Formula & Space group & Case & Functional & Remark & Result & experimental value \\
\hline
galena (lead sulfide) & Fm-3m & - & GGA-PBE & - & isotropic shear modulus μ (Hill approximation) 30.36 GPa; polycrystalline Young's modulus (Hill) 76.49 GPa; C11 125.9 GPa; C12 16.70 GPa; C44 20.04 GPa & shear modulus = 27.9 GPa (isotropic average of measured elastic constants), Young's modulus = 70.2 GPa (rock salt, ultrasonic sound velocity), C11 = 127 GPa (galena, single crystal, 298 K), C12 = 29.8 GPa (galena, single crystal, 298 K), C44 = 23 GPa (300 K) \\
ordered LiCl0.5Br0.5 & P3m1 & ε_biax = +2% in the (0001) plane & GGA-PBEsol & - & calculated bandgap 5.09 eV & - \\
RuRhCo2 & P2/m & - & GGA-PBEsol & - & average volume per atom 12.4 A^3/atom & - \\
TiVO4 & Pnc2 & ε_biax = -2.4% in the (100) plane & GGA-PBE & - & calculated bandgap 0.00 eV & - \\
ordered Sn0.75Ge0.25O2 & Pmmm & - & GGA-PBEsol & - & formation energy per atom -1.73 eV atom⁻¹ & - \\
ordered Ga0.25Al0.75Sb & Amm2 & - & GGA-PBEsol & - & average volume per atom 29.2 A^3/atom & - \\
Lu4AlNbO10 & Cc & -3.6% biaxial strain in the (100) plane & SevenNet-l3i5 (machine-learned potential) & - & energy relative to the unstrained structure 9.458 meV atom⁻¹; average in-plane stress (tensile positive) -0.097 GPa & - \\
ScGeSbTe4 & R3m & ε_biax = +1% in the (0001) plane & r2SCAN+rVV10 & - & average volume per atom 30.4 A^3/atom & - \\
B1 zirconium nitride & - & ε_biax = +1.5% in the (001) plane & MACE-MPA-0 (machine-learned potential) & without LO-TO splitting & highest optical phonon frequency at Γ 417 cm^-1 & - \\
Tl3TaSe4 & I-43m & - & GGA-PBE & - & electron effective mass 1.01 m₀ & - \\
NbSi2C3 & P3m1 & - & r²SCAN & - & formation energy per atom -0.08 eV atom⁻¹ & - \\
NbMoN2 & Pmm2 & - & r2SCAN+rVV10 & - & average volume per atom 10.5 A^3/atom & - \\
AlSc2N3 & P-3m1 & - & GGA-PBE & - & a 3.103 angstrom; unit-cell parameter c 7.545 angstrom; crystal density 4.194 g cm⁻³; average distance from each atom to its closest neighbor 2.173 angstrom & - \\
TiSi & Cmmm & -1.5% biaxial strain in the (001) plane & PET-OMAD-S (machine-learned potential) & - & average volume per atom 13.8 A^3/atom & - \\
Mo3IrCuAl3 & P3m1 & - & r²SCAN & - & density of states N(E) averaged over approximately EF ± 0.2 eV 0.468 states/eV per atom & - \\
Ti3W3Ir2 & Pmm2 & ε_biax = +1.2% in the (001) plane & r²SCAN & - & density of states N(E) averaged over approximately EF ± 0.2 eV 0.595 states/eV per atom; energy relative to the unstrained structure 7.087 meV atom⁻¹; average in-plane stress (tensile positive) 6.280 GPa & - \\
AuMnC2O6 & R-3 & at 20 GPa & PW91 & doubtful: the cell isn't fully relaxed & density of states N(E) averaged over approximately EF ± 0.2 eV 0.316 states/eV per atom; spin polarisation near the Fermi level 92.82 %; maximum atom-resolved spin moment 3.393 Bohr magnetons & - \\
ordered PbSe0.5Te0.5 & R-3m & - & optB88-vdW & - & average volume per atom 32.3 A^3/atom & - \\
KGaHg2 & F-43m & - & WC & - & density of states N(E) averaged over approximately EF ± 0.2 eV 0.428 states/eV per atom; average band velocity magnitude at EF 8.697 10⁵ m/s & - \\
CoZnTe2 & P-3m1 & ε_[11-20] = -0.75%, uniaxial & GGA-PBEsol & - & average transverse strain 0.280 % & - \\
TlSe-type thallium indium ditelluride & - & ε_biax = +2% in the (110) plane & GGA-PBE & doubtful: so small a gap may close between the k-points & calculated bandgap 0.03 eV & unstrained TlInTe2 (I4/mcm): band gap = 0.86 eV (indirect) \\
IrCo2 & Immm & ε_biax = +4.5% in the (010) plane & GGA-PBE & - & average volume per atom 12.5 A^3/atom & - \\
IrCo3Si4 & R3 & +1.5% shear, axes [0001] and [1-100] & GFN1-xTB (tight binding) & - & energy relative to the unstrained structure 0.585 meV atom⁻¹; shear stress 1.019 GPa & - \\
ordered Mg0.5Zn0.5O & P3m1 & - & SCAN & - & calculated Eg^dir 1.736 eV & Mg0.5Zn0.5O (alloy, P63mc): band gap = 4.5 eV (film) \\
SrMnNO2 & P4/mmm & - & PET-OMat-S (machine-learned potential) & - & average volume per atom 12.2 A^3/atom & - \\
Zr2Ti2NbN5 & Immm & at p = 16 GPa & LAK & - & calculated bandgap 0.00 eV & - \\
Ba2TiRuO6 & Fm-3m & I4/m before relaxation & GGA-PBEsol & doubtful & spin polarisation near the Fermi level -98.52 %; maximum atom-resolved spin moment 1.052 Bohr magnetons & - \\
KCd4P3 & R-3m & -1.5% biaxial strain in the (0001) plane & GGA-PBEsol & - & average volume per atom 23.3 A^3/atom & unstrained KCd4P3 (R-3m): volume = 24.20 Å³/atom (200 K, diffraction) \\
Pb3SnZr2O9 & Cmmm & at 12 GPa & GGA-PBEsol & - & average volume per atom 13.2 A^3/atom & - \\
TiHfCN & R3m & +1.5% shear strain between [1-100] and [0001] & LDA & - & density of states N(E) averaged over approximately EF ± 0.2 eV 0.300 states/eV per atom; average band velocity magnitude at EF 6.597 10⁵ m/s & - \\
ordered Ba0.5Sr0.5TiO3 & Amm2 & - & r²SCAN & - & average volume per atom 12.6 A^3/atom & - \\
wurtzite magnesium telluride & - & ε_biax = -0.75% in the (0001) plane & GGA-PBE & - & electron effective mass 0.17 m₀ & - \\